Calculated properties

We ran r2SCANh on Cl1 Ge8 N31 Sr32 in P1 and found that its volume per atom is 18.2 Å^3/atom. When hR24-tungsten triboride in R-3m is calculated with DFT-r2SCAN, the volume per atom is 9.1 Å^3/atom. When Zr3TlC2Sb in P3m1 is calculated with DFT-r2SCAN, the volume per atom is 18.2 Å^3/atom. We ran DFT-r2SCAN on Ba3 N1 O4 P1 in P2_1/c and found that its volume per atom is 16.9 Å^3/atom. When TiWFe4Al2 in R3m is calculated with DFT-r2SCAN, the volume per atom is 13.1 Å^3/atom. We ran DFT-r2SCAN on CaBeBCN in P4/mbm and found that its volume per atom is 10.5 Å^3/atom. When Co4 Fe3 Si1 in Im-3m is calculated with DFT-r2SCAN, the volume per atom is 11.2 Å^3/atom. When Ga1 In4 Pd4 Rh1 in R3m is calculated with HSE06+D3, the volume per atom is 15.9 Å^3/atom. We ran DFT-r2SCAN on CaRh2Si2 in I4/mmm and found that its volume per atom is 16.6 Å^3/atom. When C7 Pb3 Zr8 in P-3m1 is calculated with DFT-r2SCAN, the volume per atom is 16.4 Å^3/atom. When Co1 Ga1 O3 in C2/m is calculated with DFT-r2SCAN, the volume per atom is 9.7 Å^3/atom. We ran r2SCAN+rVV10 on potassium nitrate (KNO3) in R-3c and found that its volume per atom is 16.4 Å^3/atom. As measured, KNO3 (R3m) has a volume of 15.92 Å³/atom (diffraction). We ran DFT-HSE06 on Ca3 Ga6 Mg1 O14 in R3m and found that its volume per atom is 15.2 Å^3/atom. When K1 Sc21 Te32 in P2/m is calculated with r2SCAN+rVV10, the volume per atom is 31.3 Å^3/atom. We ran DFT-r2SCAN on C5 Cr1 Ta5 W1 in I4mm and found that its volume per atom is 11.6 Å^3/atom. When Ir1 Mo1 O4 in P2/c is calculated with r2SCAN+U, the volume per atom is 11.0 Å^3/atom. When Al1 O4 W1 in C2/m is calculated with DFT-HSE06, the volume per atom is 9.8 Å^3/atom. Measurements on it find a volume of 9.78 Å³/atom (diffraction). When BaHf8C2N8 in P2/m is calculated with DFT-r2SCAN, the volume per atom is 13.8 Å^3/atom. When Ga1 Li1 Mg1 Pt1 in P-3m1 is calculated with r2SCAN+rVV10, the volume per atom is 16.4 Å^3/atom. When Hg2 Pd1 in Cmmm is calculated with r2SCAN+rVV10, the volume per atom is 19.4 Å^3/atom. We ran DFT-r2SCAN on O4 Pt1 Ru1 in Cmmm and found that its volume per atom is 10.7 Å^3/atom. When N12 Nb2 Re3 W3 in P-62m is calculated with DFT-PBEsol, the volume per atom is 10.9 Å^3/atom. We ran r2SCANh on F1 K8 O23 Pd1 Ta7 in P4mm and found that its volume per atom is 12.6 Å^3/atom. We ran r2SCAN+rVV10 on Cs4Sn4Ge5 in I4mm and found that its volume per atom is 40.0 Å^3/atom.